Calculated properties

AsCCsLa2 (P4mm) by DFT (PBEsol) (remark: without LO-TO splitting) => top zone-centre optical mode 205 cm⁻¹
GeS (R3m), biaxially strained by -4.5% in the (0001) plane, cell otherwise fixed by MACE-MPA-0 (machine-learned potential) (remark: without LO-TO splitting) => top zone-centre optical mode 198 cm⁻¹
wurtzite AlN (P63mc), -1% uniaxial strain along [0001] by DFT (PBEsol) (remark: without LO-TO splitting) => top zone-centre optical mode 722 cm⁻¹ [experimental value: AlN (F-43m): highest zone-centre phonon = 646 cm⁻¹ (film, infrared spectroscopic ellipsometry)]
rutile-type O2Zr, biaxially strained by -2.25% in the (001) plane, cell otherwise fixed by DFT (PBEsol) (remark: without LO-TO splitting) => top zone-centre optical mode 824 cm⁻¹ [experimental value: unstrained O2Zr (monoclinic, P21/c): highest zone-centre phonon = 757 cm⁻¹ (highest Raman-active mode, Raman spectroscopy)]
HHg2P (R3m) by PET-MAD-S 1.6 (machine-learned potential) (remark: without LO-TO splitting) => top zone-centre optical mode 1183 cm⁻¹
BeCd2S2Se (P3m1) by DFT (PBE) (remark: without LO-TO splitting) => top zone-centre optical mode 528 cm⁻¹
PbSiGe2 (P-4m2) by PET-OMAD-S (machine-learned potential) (remark: without LO-TO splitting) => top zone-centre optical mode 346 cm⁻¹
LuO4Ta (Cmmm), lattice parameters set to ScTaO4 values by DFT (PBEsol) (remark: without LO-TO splitting) => top zone-centre optical mode 885 cm⁻¹
Cu2GaScO4 (P-3m1), on the lattice of Cu2GaAlO4 by DFT (PBEsol) (remark: without LO-TO splitting) => top zone-centre optical mode 836 cm⁻¹
CuNb (P-6m2) by MACE-MPA-0 (machine-learned potential) (remark: without LO-TO splitting) => top zone-centre optical mode 194 cm⁻¹
BiCuOSe (P4/nmm), at a pressure of 2.5 GPa by DFT-LDA (remark: without LO-TO splitting) => top zone-centre optical mode 442 cm⁻¹
Br2Pb, atomically thin sheet by r2SCAN meta-GGA (remark: without LO-TO splitting) => top zone-centre optical mode 145 cm⁻¹
CoMnNi (I4mm) by SevenNet-l3i5 (machine-learned potential) (remark: not the ground state; without LO-TO splitting) => top zone-centre optical mode 294 cm⁻¹
ordered In0.5Al0.5Sb (P-4m2), biaxially strained by -2.25% in the (001) plane, cell otherwise fixed by DFT-LDA (remark: without LO-TO splitting) => top zone-centre optical mode 330 cm⁻¹
ordered Si0.5Sn0.5 (P63mc) by r2SCAN meta-GGA (remark: without LO-TO splitting) => top zone-centre optical mode 349 cm⁻¹
AgMgTiTl (F-43m) by r2SCAN meta-GGA (remark: without LO-TO splitting) => top zone-centre optical mode 222 cm⁻¹
Janus SSeSn, at a pressure of 1.5 GPa by PBE+D3(BJ) (remark: without LO-TO splitting) => top zone-centre optical mode 308 cm⁻¹
marcasite-type OsP2 (Pnnm) by PET-MAD-S 1.6 (machine-learned potential) (remark: without LO-TO splitting) => top zone-centre optical mode 544 cm⁻¹
Cs2I6Sn double perovskite by DFT (PBE) (remark: without LO-TO splitting) => top zone-centre optical mode 151 cm⁻¹
GaAlP2 (P3m1) by DFT (PBEsol) (remark: without LO-TO splitting) => top zone-centre optical mode 436 cm⁻¹
ordered In0.5Ga0.5P0.5As0.5 (R3m), under biaxial strain of +0.75% in the (0001) plane by MACE-MPA-0 (machine-learned potential) (remark: without LO-TO splitting) => top zone-centre optical mode 325 cm⁻¹
Ca2O6SnTi (P4/mmm) by PET-OMat-S (machine-learned potential) (remark: without LO-TO splitting) => top zone-centre optical mode 787 cm⁻¹
rock-salt RbCl (Fm-3m), on the lattice of KCl by r2SCAN meta-GGA (remark: without LO-TO splitting) => top zone-centre optical mode 168 cm⁻¹ [experimental value: RbCl (Fm-3m): highest zone-centre phonon = 118 cm⁻¹ (film, far-infrared transmission)]
β-brass (CuZn) (Pm-3m), at 7.5 GPa by PET-OMAD-S (machine-learned potential) (remark: without LO-TO splitting) => top zone-centre optical mode 231 cm⁻¹